Calculated properties

rhombohedral SrMgSe2 [No. 166] / hybrid DFT (HSE06) / atomic volume: 25.3 Å³/atom
hexagonal TaFeB [No. 189], (10-10) facet, 20.5 Å film / PET-OMat-S (machine-learned potential) / specific surface energy: 3.53 J/m2
rhombohedral Y3AlO6 [No. 148], V_Y^0 defect, 40-atom cell, from the pure elements / DFT (r2SCAN) / formation enthalpy: 13.91 eV
orthorhombic ZrTe5 [No. 63] / rev-vdW-DF2 / heat of formation: -0.48 eV per atom
tetragonal ordered Ta0.75Nb0.25Cr2 [No. 115] / DFT (r2SCAN) / crystallographic density Dx: 10.69 g cm⁻³ / average nearest-neighbour interatomic distance: 2.571 Å / unit-cell edge length a: 4.867 Å / c-axis length: 6.896 Å / mean separation ⟨d⟩ between tantalum and its 16 closest neighbors: 2.886 Å / mean separation ⟨d⟩ between niobium and its 16 closest neighbors: 2.889 Å
monoclinic AgNiO2 [No. 12], (100) facet, 5.2 Å film / hybrid DFT (HSE06) (remark: doubtful: this k-mesh is coarse for a metal) / VBM depth below vacuum: 6.04 eV
PdN2O6, neutral N vacancy in a sheet, 36-atom cell / DFT-PBEsol / net spin magnetisation per cell: 1 Bohr magnetons / max. atomic spin moment ms: 0.268 Bohr magnetons
Pt4Sn [Imma], (001) surface, 14.7 Å film / DFT-PBEsol / electron work function: 4.98 eV
tetragonal ordered Hf0.5Zr0.5O2 [No. 109], V_Zr^0 defect, 48-atom cell / PBEsol+SOC / net spin magnetisation per cell: 3.999 Bohr magnetons / max. atomic spin moment ms: 0.607 Bohr magnetons / maximum on-site orbital magnetic moment (absolute value): 0.007 Bohr magnetons
monoclinic ordered Cd0.6Hg0.4Te [No. 8], As_Te defect (site 2 of 5), 1 in 15 / DFT (r2SCAN) / unit-cell edge length a: 15.31 Å / unit-cell parameter b: 4.623 Å / c-axis length: 11.29 Å / average of the 4 shortest interatomic distances from the doping site: 2.587 Å / relative variation of the volume per atom: -1.762 %
Pb2SSe [Pmn21], (100) surface, 8.6 Å film / WC / VBM depth below vacuum: 4.55 eV
trigonal MgCdZnSe3 [No. 156], As_Se defect (next to 1 Cd and 3 Mg), 1 in 12 / hybrid DFT (HSE06) / calculated widest gap in the density of states around EF: 1.502 eV / calculated gap between the highest occupied and lowest unoccupied levels: 0.000 eV / net spin magnetisation per cell: 1 Bohr magnetons / max. atomic spin moment ms: 0.318 Bohr magnetons
rhombohedral NaZr2AsTe2 [No. 166] / PET-OMat-S (machine-learned potential) / heat of formation: -1.06 eV per atom
Rb3NiF7 [P4/mbm], O substituting for F (6-fold site), 1 in 28 / DFT-PBEsol / calculated gap between the highest occupied and lowest unoccupied levels: 0.000 eV
tetragonal ZnGeN2 [No. 122], (110) facet, 8.0 Å film / HSEsol / calculated minimum direct energy gap: 2.647 eV [experiment: bulk ZnGeN2 (Pna21): band gap 3.2 eV (powder, diffuse reflectance at room temperature)]
Au6Ag5In, film, in (001) orientation,, about 12 Å thick ({110} on the underlying tetragonal axes) / HISS (remark: doubtful) / mean density of states in a window of roughly ±0.2 eV centred on EF: 0.256 states/eV per atom